r2SCAN+U gives V2OF5 (P1) a V/N of 12.6 Å3/atom.
r2SCAN+rVV10 gives triclinic C11H12OS2 (P-1, #2) a V/N of 9.6 Å3/atom.
r2SCAN meta-GGA gives orthorhombic Al2Au3La (Cmmm, #65) a V/N of 19.9 Å3/atom.
r2SCAN meta-GGA gives orthorhombic Zn9Co2La3 (Immm, #71) a V/N of 18.7 Å3/atom.
r2SCAN+U predicts that tetragonal CrRb2CsO4 (I-42m, #121) has a V/N of 21.4 Å3/atom.
r2SCAN meta-GGA gives La4CoAg2 (C2/m) a V/N of 28.9 Å3/atom.
r2SCAN+rVV10 predicts that monoclinic AgSbH2Cl8 (C2/m, #12) has a V/N of 23.4 Å3/atom.
r2SCAN meta-GGA gives monoclinic Al2GaLa2 (C2/m, #12) a V/N of 26.3 Å3/atom.
r2SCAN+rVV10 gives FrHgSbTe3 (P21/m) a V/N of 38.6 Å3/atom.
r2SCAN meta-GGA predicts that monoclinic Ag5Pt3Ba16 (Cm, #8) has a V/N of 49.5 Å3/atom.
r2SCAN+rVV10 gives rhombohedral PtBr3 (platinum(III) bromide) (R-3, #148) a V/N of 26.9 Å3/atom. In experiments on PtBr3 (R-3), the volume is 27.06 Å³/atom (diffraction).
r2SCAN meta-GGA predicts that tetragonal IrNiAs (P4/nmm, #129) has a V/N of 13.3 Å3/atom.
r2SCAN meta-GGA predicts that SrPt4Ge2 (P42/mnm) has a V/N of 17.8 Å3/atom.
r2SCAN meta-GGA predicts that rhombohedral PuCaN2 (R-3m, #166) has a V/N of 15.1 Å3/atom.
r2SCAN+U predicts that Al2Co3Si3O12 garnet has a V/N of 9.4 Å3/atom. When it is measured, the volume is 9.41 Å³/atom (diffraction).
r2SCAN meta-GGA predicts that hexagonal AlCu6Mn (P-6m2, #187) has a V/N of 12.2 Å3/atom.